First-principles data

Compound  Space group  System  Theory  Remark  Result  experiment
orthorhombic titanium molybdenum nitride TiMoN  F222  -  DFT (PBEsol)  doubtful: the average over energy may be far from the value at the Fermi level itself, and can even change the other way  electronic density of states near the Fermi level (within about 0.4 eV) 0.599 states/eV per atom  -
tetragonal BaTiO₂S  P4/mmm  under 5 GPa pressure  DFT (PBEsol)  -  lattice parameter a 4.044 Å; lattice parameter c 4.678 Å; mass density 5.410 g/cm^3; average distance from each atom to its closest neighbor 2.253 Å; minimum first-shell coordination distance d_min of O 2.022 Å; d_max from O to its first coordination shell 2.022 Å  -
antiperovskite Rb₃AuO  Pm3̄m  -  SCAN  -  average volume per atom 33.2 Å3/atom  volume = 33.29 Å³/atom (diffraction)
delta-YH₂  Fm3̄m  -  AM05  without LO-TO splitting  maximum zone-center phonon frequency (no LO-TO splitting) 1110 1/cm  -
monoclinic tantalum niobium nitride Ta₅NbN₃  Cm  -  RPBE  doubtful: it includes the strain energy of another functional's geometry  ΔEf -0.81 eV per atom  -
HfVS4  I-4m2  at 5 GPa  DFT (PBEsol)  -  lattice parameter a 4.790 Å; lattice parameter c 9.224 Å; mass density 5.612 g/cm^3; average distance from each atom to its closest neighbor 2.373 Å  -
tetragonal intermetallic In₃Al  P4/mmm  -  DFT (PBE)  -  lattice parameter a 3.316 Å; lattice parameter c 9.044 Å; mass density 6.201 g/cm^3; average distance from each atom to its closest neighbor 3.166 Å  -
hexagonal intermetallic Sr₅Bi₃  P6₃/mcm  -  PET-OMat-S (machine-learned potential)  -  average volume per atom 39.4 Å3/atom  -
tetragonal chromium titanium nitride CrTiN₂  P4/mmm  uniaxial strain ∥ [001]: -1%  DFT (PBE)  -  electronic density of states near the Fermi level (within about 0.2 eV) 0.344 states/eV per atom; average band velocity magnitude at EF 5.353 10⁵ m/s; spin polarization near the Fermi level -13.91 %; largest on-site spin moment 2.300 Bohr magnetons; E_strained − E_unstrained 1.951 meV atom⁻¹; axial stress under uniaxial loading (tensile positive) -6.022 GPa  -
HfZrP₂ICl  -  two-dimensional crystal  rev-vdW-DF2  -  calculated direct band gap 1.175 eV  -
AlInMnNi  P4/mmm  +3% biaxial strain in the (001) plane, other dimensions held  DFT (r2SCAN)  -  calculated band-gap energy 0.00 eV  -
rhombohedral rubidium lutetium selenide RbLuSe₂  R3̄m  +3% [0001] uniaxial strain, lateral dimensions fixed  DFT (PBE)  without LO-TO splitting  maximum zone-center phonon frequency (no LO-TO splitting) 167 1/cm  -
cubic perovskite CaTiO₃  -  -  SevenNet-l3i5+D3(BJ) (machine-learned potential)  -  average volume per atom 11.5 Å3/atom  CaTiO3 (Pnma): volume = 11.18 Å³/atom (diffraction)
monoclinic indium sulfide InS  C2/m  +1% (001) biaxial strain  revPBE+D3(BJ)  -  E_strained − E_unstrained 1.458 meV atom⁻¹; ⟨σ∥⟩ (tension positive) 1.028 GPa  -
Sn2GeSi4  R3m  +1% biaxial strain in the (0001) plane  DFT (PBE)  -  lattice parameter a 4.143 Å; lattice parameter c 71.45 Å; mass density 3.962 g/cm^3; average distance from each atom to its closest neighbor 2.483 Å; minimum first-shell coordination distance d_min of Sn 2.572 Å; d_max from Sn to its first coordination shell 2.761 Å  -
trigonal intermetallic CaMg₂Bi₂  P3̄m1  uniaxial strain ∥ [11̄00]: +1%  DFT (PBEsol)  without LO-TO splitting  maximum zone-center phonon frequency (no LO-TO splitting) 232 1/cm  -
CoNiGe2  Pmc21  -2% biaxial strain in the (100) plane  DFT (PBE)  -  average volume per atom 13.3 Å3/atom  -
trigonal WMoS₂Te₂  P3m1  +1.5% (0001) biaxial strain  GW (G0W0 from PBE)  -  calculated band-gap energy 0.58 eV  -
trigonal Hg₂SSe  P3m1  -2.4% (0001) biaxial strain  DFT (PBEsol)  -  lattice parameter a 4.152 Å; lattice parameter c 7.123 Å; mass density 7.999 g/cm^3; average distance from each atom to its closest neighbor 2.557 Å; minimum first-shell coordination distance d_min of Hg 2.523 Å; d_max from Hg to its first coordination shell 2.643 Å  -
monoclinic Ni₄Si₃Ge  Pm  -  PET-OMat-S (machine-learned potential)  -  average volume per atom 12.5 Å3/atom  -
monoclinic scandium indium nitride Sc₄InN₅  C2/m  -  DFT (r2SCAN)  -  hole effective mass (harmonic mean over directions) 0.541 mₑ  -
trigonal hafnium tantalum titanium selenide Hf₂Ta₂TiSe₁₀  P3m1  +1.5% (0001) biaxial strain  optB88-vdW  -  electronic density of states near the Fermi level (within about 0.4 eV) 0.355 states/eV per atom  -
SrCaTi2O6  I-42m  -1% uniaxial strain along [110]  DFT (r2SCAN)  -  E_strained − E_unstrained 1.091 meV atom⁻¹; axial stress under uniaxial loading (tensile positive) -2.746 GPa  -
Hf3ZrO8  Cmmm  at 15 GPa  PBE0@PBE  -  calculated direct band gap 6.273 eV  -